With HSE06, we obtain for BiAsO4 (I41/a) a calculated minimum direct band gap of 4.360 eV.
With r2SCAN+D3(BJ), we obtain for CdNSe2S (P-1, triclinic) a cell volume per atom of 20 A^3/atom.
Calculations on Al2S2Te (I41md, tetragonal) with GGA-PBEsol yield an electron band mass of 0.37 m₀.
With HSE06, we obtain for Y3Ir2Au (P4/mmm, tetragonal) an electronic DOS in a window of about ±0.2 eV centered on the Fermi energy of 0.263 states/eV per atom.
Calculations on La4C4SO3 (Cm, monoclinic) with r²SCAN yield a one-third of the trace of the high-frequency dielectric tensor of 4.589 and a long-wavelength index of refraction (isotropic average) of 2.142.
Calculations on Ti3V3C2N4 (P3m1) with MACE-MPA-0 (machine-learned potential) (remark: without LO-TO splitting) yield an ω_max(Γ) of 606 1/cm.
Calculations on La2GaFeO6 (R-3, rhombohedral) with HSE06 (remark: not the ground state) yield a cell volume per atom of 12 A^3/atom.
With Stillinger-Weber (force field), we obtain for HgZn4S2Te3 (R3m, rhombohedral) a lowest Γ-point phonon frequency excluding acoustic modes (imaginary reported as negative) of 32.56 1/cm.
Calculations on In4GaP4As (I-4m2) (at 2 GPa) with GGA-PBEsol yield a calculated band gap of 0.6 eV.
Calculations on In3Al3P5Bi (Cm) with r²SCAN yield a cell volume per atom of 25 A^3/atom.
Calculations on Li3ScBi2 (P-3m1, trigonal) with r²SCAN yield a C33 of 77.32 GPa, a C44 of 31.95 GPa, a Poisson's ratio (Voigt–Reuss–Hill average) of 0.209, a vL (polycrystal) of 3.641 km/s, a transverse sound velocity vt of the polycrystalline aggregate of 2.209 km/s and a Debye temperature from elastic constants of 263.0 K.
With GGA-PBEsol, we obtain for InZn (I41/amd) a cell volume per atom of 20 A^3/atom.
With GGA-PBEsol, we obtain for Cu3Sn4 (C2/m) a calculated band gap of 0.0 eV.
Calculations on CsRbLi2S2 (P4mm) with GGA-PBEsol yield an electron band mass of 0.32 m₀.
With HSE06+D3, we obtain for PNO2F6 (C2/m, monoclinic) (at 1 GPa) a lowest Γ-point phonon frequency excluding acoustic modes (imaginary reported as negative) of 47.42 1/cm.
With HSE06, we obtain for Sc3Zn2Cd (P4/mmm, tetragonal) an electronic DOS in a window of about ±0.2 eV centered on the Fermi energy of 0.621 states/eV per atom.
With GGA-PBEsol, we obtain for CaSb2HfO6 (R3, rhombohedral) (on the lattice of CaSb2TiO6) (remark: without LO-TO splitting) an ω_max(Γ) of 698 1/cm.
In experiments on unstrained AgAlTe2 (I-42d), the volume is 29.31 Å³/atom (diffraction). With rev-vdW-DF2, we obtain for AgAlTe2 (Pmn21, orthorhombic) (+0.8% biaxial strain in the (100) plane) a cell volume per atom of 32 A^3/atom.
Calculations on Al2B3P5 (Imm2, orthorhombic) with SCAN (remark: doubtful: it includes the strain energy of another functional's geometry) yield a ΔHf of -0.4 eV atom⁻¹.
With BLYP, we obtain for VO (P-62m, hexagonal) a net magnetization of 0.5 μB/atom.
Calculations on ZrGe4SiN8 (R3m) with r²SCAN yield a ΔHf of -0.3 eV atom⁻¹.
Calculations on Sr4BaS5 (I4/mmm, tetragonal) (on the lattice of Sr4PbS5) with r²SCAN yield an average nearest-neighbor distance of 2.972 Å and a ⟨dNN⟩ (Ba site, 6-fold coordination) of 3.048 Å.
Calculations on Sn2TaNbO7 (Cm, monoclinic) (+2% uniaxial strain along [001]) with r²SCAN yield a lowest Γ-point phonon frequency excluding acoustic modes (imaginary reported as negative) of 60.90 1/cm, a one-third of the trace of the high-frequency dielectric tensor of 5.614 and a long-wavelength index of refraction (isotropic average) of 2.369.
Calculations on SnGe (P3m1) (at 1.5 GPa) with r²SCAN yield a calculated band gap of 0.0 eV.
In the lab, unstrained ZrSiO4 (I41/amd) shows a volume of 10.93 Å³/atom (diffraction). Calculations on zircon-type ZrSiO4 (+3% biaxial strain in the (110) plane) with r2SCAN+D3(BJ) yield a cell volume per atom of 11 A^3/atom.
With LDA, we obtain for KBiSTe (R3m) a cell volume per atom of 30 A^3/atom.
With GGA-PBEsol, we obtain for Ba2Ca2As2O (I4/mmm, tetragonal) a directional harmonic mean hole mass ⟨1/mh*⟩⁻¹ of 0.200 m₀, a shear modulus (VRH average) of 32.82 GPa, a Young's modulus E in the Hill approximation of 80.70 GPa, a C11 of 105.6 GPa and a C12 of 32.39 GPa.
With GGA-PBEsol, we obtain for LaTaC2 (R-3m) (remark: without LO-TO splitting) an ω_max(Γ) of 625 1/cm.
With r²SCAN, we obtain for HgSbP (Cm, monoclinic) (-0.8% uniaxial strain along [010]) a calculated band gap of 0.0 eV.
With AM05+SOC, we obtain for Zr4In3 (P6/mmm) an electronic DOS in a window of about ±0.2 eV centered on the Fermi energy of 0.408 states/eV per atom.
Calculations on 3R graphite (C) (-1% uniaxial strain along [11-20]) with LDA yield a strain energy of 3.119 meV atom⁻¹ and a uniaxial stress (+ tensile, − compressive) of -10.88 GPa.
With r2SCAN+D3(BJ)-ATM, we obtain for NaLuAs2O6 (R3) (remark: without LO-TO splitting) an ω_max(Γ) of 792 1/cm.